As measured, ScAl3 (Pm-3m) has a shear modulus of 68 GPa and a Young's modulus of 166 GPa (L1_2, 298 K).
Q: What does PET-OMAD-S (machine-learned potential) give for L12 ScAl3 in Pm-3m?
A: The shear modulus (Hill average) is 62.10 GPa, the Young's modulus (Hill average) is 149.1 GPa, the elastic constant C11 is 158.5 GPa, the elastic constant C12 is 44.96 GPa, the elastic constant C44 is 65.93 GPa and the highest zone-centre vibration of the computed cell is 344.0 cm⁻¹.

Q: What does optB86b-vdW give for AuGeSc in P63mc (remark: doubtful: it includes the strain energy of another functional's geometry)?
A: The formation energy is -0.76 eV per atom.

When YPO4 (I41/amd) is measured, the bulk modulus is 132 GPa (zircon, ultrasound).
Task: estimate the PET-OMAD-S (machine-learned potential) result for tetragonal yttrium(III) phosphate.
Answer: bulk modulus 143 GPa

In the lab, unstrained CsAu (Pm-3m) shows a volume of 38.60 Å³/atom (293 K, diffraction).
Task: estimate the SevenNet-0+D3(BJ) (machine-learned potential) result for CsAu (caesium auride) in Pm-3m ((110) biaxial strain, ε = +1.6%).
Answer: volume 39.3 Å³ per atom

In the lab, CsO (Immm) shows a volume of 26.11 Å³/atom (diffraction).
Q: What does SCAN give for CsO in P63/mmc?
A: The volume is 25.1 Å³ per atom.

Task: estimate the PBE result for AlCu2Ni in F-43m.
Answer: density of states within about 0.2 eV of the Fermi level 0.392 states/eV per atom and mean Fermi velocity 8.261 10⁵ m/s

Q: What does PBE give for Cu2Sb2Sr in P-3m1?
A: The formation energy is -0.31 eV per atom.

When unstrained PdSb (B8_1, P63/mmc) is measured, the band gap is 0 eV (a metal, no gap).
Q: What does PBEsol give for sudburyite (PdSb) in P63/mmc (+1% biaxial strain in the (0001) plane)?
A: The calculated band gap is 0.00 eV.

In the lab, unstrained ZnO (P63mc) shows a volume of 11.90 Å³/atom (293 K, diffraction).
Task: estimate the rigid-ion Morse (force field) result for ZnO in F-43m (+1.2% uniaxial strain along [110]).
Answer: volume 11.7 Å³ per atom

Experiment gives BaCu2S2 (I4/mmm) a thermal conductivity of 0.86 W/(m K) (polycrystal, 295 K, laser flash) and a thermal conductivity of 0.6 W/(m K) (polycrystal, 295 K, total thermal conductivity).
Q: What does PBEsol give for β-BaCu2S2?
A: The lowest optical phonon at the zone centre (negative if imaginary) is 76.68 cm⁻¹, the mean lattice thermal conductivity at 300 K is 1.845 W/(m K), the lattice thermal conductivity across the c axis at 300 K is 1.984 W/(m K), the lattice thermal conductivity along the c axis at 300 K is 1.569 W/(m K) and the mean lattice thermal conductivity at 300 K with a single isotope of each element is 1.852 W/(m K).

Experimentally, RuV (Pm-3m) has a volume of 13.37 Å³/atom (diffraction).
Q: What does PET-OMAD-S (machine-learned potential) give for B2 RuV in Pm-3m?
A: The volume is 13.1 Å³ per atom.

Q: What does PET-OMAD-S (machine-learned potential) give for Cl3FLi4 in Pm-3m?
A: The volume is 14.6 Å³ per atom.